compound, symmetry, case, functional, remark, result, measured
InGaSTe, Pm, -1% biaxial strain in the (001) plane, PBEsol, -, lattice constant a 4.753 Å; lattice constant b 4.012 Å; lattice constant c 10.65 Å; density 5.627 g/cm³; mean distance to the nearest neighbour 2.535 Å; shortest distance from S to its first shell of neighbours 2.336 Å, -
intermetallic W2TaMo3, Cmm2, -, r2SCAN, -, volume 16.1 Å³ per atom, -
CdPb4S5, Immm, -, PET-OMAD-S (machine-learned potential), -, bulk modulus 56 GPa, -
Cd2ZnSTe2, Imm2, -, PET-MAD-S 1.6 (machine-learned potential), -, energy of formation -0.64 eV per atom, -
Mo4S3SeTe4, P3m1, +1.6% biaxial strain in the (0001) plane, rVV10, without LO-TO splitting, top optical phonon 390 cm⁻¹, -
intermetallic NbRuIrCo, Pmmm, "+1.6% biaxial strain in the (001) plane, other dimensions held", WC, -, density of states within about 0.2 eV of the Fermi level 0.891 states/eV per atom; mean Fermi velocity 3.916 10⁵ m/s, -
cesium gold fluoride CsAuF6, R-3m, -, HSE06, without LO-TO splitting, top optical phonon 641 cm⁻¹, "CsAuF6 (R-3): highest zone-centre phonon = 640 cm⁻¹ (powder, infrared absorption)"
lanthanum chromium nickel oxide La2CrNiO6, R-3, -, PBEsol, -, net moment 0.40 μB per atom, -